Within SCAN0, MgBeSnPbAs4 (space group C2) (I-4-type ordering) is found to have a theoretical band gap of 1.5 eV.
FePSe (space group P2_1/c) ([001] axis strained uniaxially by -0.75%) was studied in PBEsol, where its theoretical band gap equals 0.3 eV.
Within TASK, PbBeZn2Se4 (space group P3m1) is found to have a theoretical band gap of 1.2 eV.
Within DD-RSH-CAM, C8H9NSe (space group P-1) (at 0.5 gigapascals) is found to have a theoretical band gap of 4.0 eV.
As measured, Ba2IrO4 (I4/mmm) has a band gap of 0.11 eV (film, 295 K, optical absorption edge). Within r2SCAN, Ba2IrO4 (space group I4/mmm) (-2% biaxial strain in the (001) plane) is found to have a theoretical band gap of 0.0 eV.
Within GW (G0W0 from HSE06), RbK2Ag3C6 (space group C2/m) is found to have a theoretical band gap of 4.6 eV.
Within LDA, Pb4SSeTe2 (space group Imm2) is found to have a theoretical band gap of 0.4 eV.
Within evGW0@r2SCAN, SrMnSO6 (space group P312) is found to have a theoretical band gap of 4.0 eV.
Within RS-DDH, KScTe2 (space group P6_3/mmc) is found to have a theoretical band gap of 1.5 eV.
Within HSE12s, Ru7Al3 (space group C2/m) is found to have a theoretical band gap of 0.0 eV.
K5AgAs2 (space group R-3m) was studied in HSE06, where its theoretical band gap equals 1.2 eV.
In experiments on Xe (solid), the band gap is 9.28 eV (Wannier exciton series limit, exciton absorption spectra). Xe (space group Fm-3m) was studied in TASK, where its theoretical band gap equals 10.0 eV.
Within HSE06, Cu5S (space group C2/m) (remark: doubtful: it relaxed to a cell whose proportions differ from the given one's by over 8%) is found to have a theoretical band gap of 0.0 eV.
Lu6In2O (space group Fm-3m) (biaxially strained by +1% in the (001) plane) was studied in r2SCAN, where its theoretical band gap equals 0.0 eV.
AgGaP2SeS5 (space group P1) was studied in B1WC, where its theoretical band gap equals 2.0 eV.
BaSrPbF6 (space group Imm2) ([100] axis strained uniaxially by +2%) was studied in GLLB-SC, where its theoretical band gap equals 8.3 eV.
Within HSE12s, MgSc2Ru (space group P4/mmm) is found to have a theoretical band gap of 0.0 eV.
Within HSE06, rhombohedral BiAlO3 (biaxially strained by +0.5% in the (11-20) plane) is found to have a theoretical band gap of 4.2 eV.
LaY5Sb6 (space group C2/m) was studied in MS1, where its theoretical band gap equals 0.0 eV.
Within HSE06, SiGe11 (space group C222) is found to have a theoretical band gap of 0.8 eV.
Within r2SCAN+SOC, Nb3Mo3PbGe (space group R3) ([0001] axis strained uniaxially by +3%) is found to have a theoretical band gap of 0.0 eV.
Within evGW@r2SCAN, ZrSe2O6 (space group P-3m1) is found to have a theoretical band gap of 6.9 eV.
Within HSE03, Pd7Sn3 (space group C2/m) (+3% (001) biaxial strain, out-of-plane dimension fixed) is found to have a theoretical band gap of 0.0 eV.
Measurements on La2O3 (P-3m1) find a band gap of 5.7 eV. Within r2SCANh, La2O3 (space group Pnma) is found to have a theoretical band gap of 3.7 eV.
Sr2HfZrF12 (space group C222) (on the lattice of Ba2HfZrF12) was studied in MGGAC, where its theoretical band gap equals 7.3 eV.
Experiment gives unstrained Cu2ZnGeSe4 (phase not stated) a band gap of 1.63 eV (direct). Within PBEsol, stannite-type Cu2ZnGeSe4 (biaxially strained by -1% in the (100) plane) is found to have a theoretical band gap of 0.0 eV.
Hf5C4S (space group R-3m) was studied in OFR2, where its theoretical band gap equals 0.0 eV.
Within TASK, In2Ga3Al3P8 (space group P3m1) is found to have a theoretical band gap of 2.0 eV.
Within PBEsol, Ag4Au5Mn (space group P2/m) (remark: not the ground state) is found to have a theoretical band gap of 0.0 eV.
MgScInAl (space group Pmmm) was studied in SCAN+rVV10, where its theoretical band gap equals 0.0 eV.
In the lab, unstrained CsYHgSe3 (Cmcm) shows a band gap of 2.54 eV (single crystal, (001) face, single-crystal optical absorption). Within evGW0@r2SCAN, CsYHgSe3 (space group Cmcm) (+1.5% uniaxial strain along [010]) is found to have a theoretical band gap of 2.7 eV.
Measurements on unstrained TiAl (phase not stated) find a band gap of 0 eV (metallic, no gap). gamma-TiAl (shear strain of +3% between the [110] and [001] directions) was studied in HSE06, where its theoretical band gap equals 0.0 eV.